{"formula": "monoclinic Li3FeIn2O6", "sg": "C2/m, #12", "xc": "r2SCAN+U", "largest atomic moment [μB]": 4.03, "magnetisation [T]": 0.00, "lead of parallel spins over the best other order [meV per magnetic atom]": -3}
{"formula": "cubic Zr4Pt2N", "sg": "Fd-3m, #227", "xc": "r²SCAN", "volume [Å³/atom]": 17.5}
{"formula": "rhombohedral LaCoH6", "sg": "R-3m, #166", "xc": "r²SCAN", "volume [Å³/atom]": 8.4}
{"formula": "monoclinic BiCdO2Cl", "sg": "P2_1/m, #11", "xc": "HSE06+D3", "calculated least direct gap [eV]": 4.31, "density [g/cm³]": 7.09, "energy above competing phases [meV/atom]": -17}
{"formula": "monoclinic Zr4IrSi4", "sg": "C2/m, #12", "case": "compare: mixture", "xc": "PBEsol against the same mixture", "energy in PBEsol above the mixture of its competing phases [meV per atom]": 6}
{"formula": "hexagonal Ag2ReI6", "sg": "P-62m, #189", "xc": "r2SCAN+rVV10", "largest atomic moment [μB]": 1.90, "magnetisation [T]": 0.00, "lead of parallel spins over the best other order [meV per magnetic atom]": -13}
{"formula": "Sc2Ni", "sg": "I4/mcm", "xc": "GGA-PBE", "net magnetic moment [μB/atom]": 0.00}
{"formula": "Eu2CuZnSn2", "sg": "P3m1", "xc": "r2SCAN+rVV10", "volume [Å³/atom]": 24.2}
{"formula": "triclinic Cu3Ti2F14", "sg": "P-1, #2", "xc": "r2SCAN+U", "calculated band gap [eV]": 1.38}
{"formula": "monoclinic PtRhO4", "sg": "P2/m, #10", "xc": "r²SCAN", "formation energy [eV/atom]": -0.78}
{"formula": "tetragonal Yb4Sn2O", "sg": "I4/mmm, #139", "xc": "r²SCAN", "remark": "the magnetic order is undecided", "net magnetic moment [μB/atom]": 0.00}
{"formula": "ZnCo2O4", "sg": "Fd-3m", "case": "no spin", "xc": "r2SCAN+U", "formation energy [eV/atom]": -1.44}
{"formula": "tetragonal K2LiBaCl5", "sg": "I4/mcm, #140", "xc": "GGA-PBE", "density [g/cm³]": 2.76, "energy above competing phases [meV/atom]": 39, "cohesive energy [eV/atom]": 3.52}
{"formula": "rhombohedral Y2PtTe2", "sg": "R-3m, #166", "xc": "GGA-PBE", "formation energy [eV/atom]": -1.05}
{"formula": "orthorhombic BaCuTiS3", "sg": "Cmcm, #63", "xc": "r²SCAN", "shear modulus [GPa]": 41, "Young's modulus [GPa]": 102}
{"formula": "tetragonal sodium lanthanum sulfide", "sg": "I4_1/amd, #141", "xc": "r²SCAN", "volume [Å³/atom]": 25.6}
{"formula": "PbN2S2", "sg": "P212121", "xc": "r2SCAN+rVV10", "volume [Å³/atom]": 19.6}
{"formula": "tetragonal CsTi2O3F3", "sg": "I4_1, #80", "xc": "r²SCAN", "formation energy [eV/atom]": -3.45}
{"formula": "orthorhombic CsTmZnTe3", "sg": "Cmcm, #63", "xc": "GGA-PBE", "volume [Å³/atom]": 37.0, "experiment": "volume 34.86 Å³/atom (153 K, diffraction)"}
{"formula": "monoclinic potassium pyrosulfate", "sg": "C2, #5", "xc": "GGA-PBE", "volume [Å³/atom]": 17.8, "experiment": "K2S2O7 (C2/c): volume 14.95 Å³/atom (diffraction)"}
{"formula": "monoclinic NaCr3O6", "sg": "C2/c, #15", "xc": "GGA-PBE", "formation energy [eV/atom]": -1.90}
{"formula": "orthorhombic Mn4SnTe5", "sg": "C222_1, #20", "xc": "a test of r2SCAN+rVV10's magnetic order (no splitting calculated)", "mean altermagnetic splitting in HSE06 [eV]": 0.000}
{"formula": "MnInO3", "sg": "R3", "xc": "r2SCAN+U", "formation energy [eV/atom]": -1.89}
{"formula": "rhombohedral CsAlTiO4", "sg": "R-3m, #166", "xc": "r²SCAN", "density [g/cm³]": 3.24, "energy above competing phases [meV/atom]": 57, "cohesive energy [eV/atom]": 5.92}
{"formula": "monoclinic Sc4Fe2AlSi3", "sg": "Cm, #8", "xc": "r²SCAN", "density [g/cm³]": 3.93, "states at Fermi level [per eV per atom]": 0.421}
{"formula": "monoclinic Sr3CaSiI4", "sg": "C2/m, #12", "xc": "HSE", "calculated band gap [eV]": 0.76}
{"formula": "tetragonal LiMgAs", "sg": "P4/nmm, #129", "xc": "r2SCAN+rVV10", "net magnetic moment [μB/atom]": 0.00}
{"formula": "monoclinic LiNi3O6", "sg": "C2/m, #12", "xc": "r2SCAN+U", "remark": "the magnetic order is undecided", "net magnetic moment [μB/atom]": 0.10}
{"formula": "monoclinic BaNbO(IO3)5", "sg": "Cc, #9", "xc": "HSE", "calculated least direct gap [eV]": 4.26, "experiment": "band gap 3.64 eV"}
{"formula": "rhombohedral Cs3LuCl6", "sg": "R-3c, #167", "xc": "GGA-PBE", "formation energy [eV/atom]": -2.20}
{"formula": "tetragonal CsVF4", "sg": "P4/mmm, #123", "xc": "r2SCAN+U+rVV10", "net magnetic moment [μB/atom]": 0.00}
{"formula": "α-quartz germanium dioxide", "xc": "HSE", "calculated least direct gap [eV]": 5.53, "experiment": "band gap 6.6 eV (hexagonal, quartz type)"}